DFT results

Measurements on TlBr (Pm-3m) find an electronic permittivity of 5.4 (square of refractive index). r²SCAN predicts that rock salt TlBr has an ε_∞ (r2SCAN) of 4.52.
r²SCAN gives Cd2GaF7 [#62] an ε_∞ (r2SCAN) of 2.42.
r²SCAN predicts that ZrTiO4 [#4] has an ε_∞ (r2SCAN) of 5.91.
In the lab, CaCO3 (R-3c) shows an electronic permittivity of 2.63 (in the basal plane, infrared reflectance). r²SCAN predicts that vaterite CaCO3 (C2 model) has an ε_∞ (r2SCAN) of 2.61.
r²SCAN gives Ga2GeO5 [#44] an ε_∞ (r2SCAN) of 3.67.
r²SCAN gives LuHO [P21/c] an ε_∞ (r2SCAN) of 4.09.
r²SCAN predicts that ScSb3Te6 [#166] has an ε_∞ (r2SCAN) of 20.68.
r²SCAN predicts that Cu2BeSiSe4 [#121] has an ε_∞ (r2SCAN) of 7.90.
r²SCAN gives GaSiCN [#156] an ε_∞ (r2SCAN) of 5.88.
r²SCAN gives Ba3Sc2O6 [I4/mmm] an ε_∞ (r2SCAN) of 3.99.
r²SCAN predicts that MgWO4 [#2] has an ε_∞ (r2SCAN) of 2.62.
r²SCAN predicts that tetragonal beta-Bi2O3 has an ε_∞ (r2SCAN) of 5.71.